First-principles data

Formula  Symmetry  Case  Method  Remark  Calculated band gap [eV]  measured
NbTa4C5  I4/mmm  external pressure of 8 GPa  TPSS  -  0.00  -
Mg3Cd4S2Se5  R3m  on the lattice of Mg3Zn4S2Se5  PBE  -  1.04  -
Cu2O  Pn-3m  +4.5% biaxial strain in the (001) plane  r2SCAN  -  0.56  unstrained Cu2O (Pn-3m): band gap = 2.1 eV (298 K)
Nb4S3Se4Te  P3m1  in the Mo4S3Se4Te lattice  GFN1-xTB (tight binding)  doubtful: it relaxed to a cell whose proportions differ from the given one's by over 8%  0.00  -
HfNb2WN4  Pmm2  +1.5% biaxial strain in the (001) plane, other dimensions held  PBE  -  0.00  -
ScLi2AsS4  C2/m  -  HSE06  -  2.34  -
Na3AsS4  P-421c  -  PBE  -  1.49  -
CuCo3  I4/mmm  -1.6% biaxial strain parallel to (110)  PBEsol  -  0.00  -
Cs2PbSe3  C2/m  at 6 GPa  GLLB-SC  -  0.46  -
cubic lead titanium oxide  Pm-3m  relaxed from Pmmm  LDA  -  1.55  -
Sc2Ge2O5  P-3m1  -  PBE0  -  2.40  -
CuSe2NbO7  Cmcm  -  SCAN  -  0.33  -
α-germanium monotelluride  -  +1.6% biaxial strain parallel to (11-20)  WC  -  0.29  unstrained GeTe (distorted rock salt, R3m): band gap = 0.6 eV
titanium(III) chloride  -  two-dimensional (2D) nanosheet  r2SCAN  -  0.60  -
Cd5S3Se2  R3m  external pressure of 2 GPa  PBEsol  -  0.67  -
Sn2S3Se  Ima2  (001)-plane biaxial strain: +1%, cell clamped out of plane  PBE  -  0.80  -
Al5InN6  Cm  -  mBJ  -  3.61  -
ZrHfSrBaO6  P2/m  external pressure of 4 GPa  PBE  -  3.41  -
LaTaTe  P4/nmm  at 8 GPa  r2SCAN  -  0.00  -
TiSi5C6  P3m1  +1% [11-20] uniaxial strain  PBE  -  0.92  -
SnGeSi2O8  Cmmm  -1.6% biaxial strain in the (001) plane  optB88-vdW  -  2.26  -
Al2GaIn3P6  P3m1  -  SCAN  -  1.14  -
AgLiS  P4/nmm  -  r2SCAN  -  1.50  -
rock-salt tin antimonide  Fm-3m  +2% biaxial strain parallel to (001)  LDA  -  0.00  unstrained SnSb (phase not stated): band gap = 0 eV (a metal, no gap)
GeSi4  R-3m  -  PBE  -  0.55  Si0.8Ge0.2 (alloy, amorphous): optical gap = 1.62 eV (film, hydrogenated (a-Si1-xGex:H), glow discharge)
SnAl2MgO6  R32  -  HSE06@PBE  -  3.30  -
InGaSc2N4  R3m  +1.5% biaxial strain in the (0001) plane  PBE  -  1.17  -
NbTaAs2  Imm2  +1.6% biaxial strain parallel to (100)  PBE0  -  0.00  -
Cu2OSe  C2  -  r2SCAN  -  0.00  -
SnCuAg2  P3m1  -  LAK  -  0.00  -
Cd2SrAs2  P-3m1  +2.4% biaxial strain parallel to (0001)  revPBE  -  0.23  -
beta-tin(II) selenide  Cmcm  (010)-plane biaxial strain: +2%, cell clamped out of plane  mBJ  -  0.79  unstrained SnSe (orthorhombic, Pnma): band gap = 0.9 eV